Computed values

| formula | symmetry | functional | volume [Å³/atom] | experiment |
|---|---|---|---|---|
| orthorhombic Mn₅Al | No. 65 | r²SCAN | 15 | - |
| monoclinic Rb₃Sc₂NpTe₆ | No. 12 | r²SCAN+rVV10 | 35 | - |
| monoclinic TlCuIrBr₆ | No. 5 | r²SCAN+rVV10 | 30 | - |
| FeAsO4 | P6422 | r²SCAN+U | 18 | FeAsO4 (P21/c): volume 12.36 Å³/atom (diffraction) |
| cubic SrCaZnAl | No. 216 | r²SCAN | 28 | - |
| orthorhombic CaMg₁₄CrO₁₆ | No. 47 | r²SCAN+U | 10 | - |
| triclinic Rb₂AgNp₃S₈ | No. 1 | r²SCAN+rVV10 | 30 | - |
| monoclinic ThPu₂Se₃ | No. 12 | r²SCAN+rVV10 | 25 | - |
| rhombohedral La₃Pt₈Cu | No. 160 | r²SCAN | 19 | - |
| trigonal PdPt₃Cu₂ | No. 164 | r²SCAN | 14 | - |
| rhombohedral RbCrSe₂ | No. 166 | r²SCAN+rVV10 | 24 | - |
| monoclinic PdAuSn₄ | No. 14 | r²SCAN | 24 | - |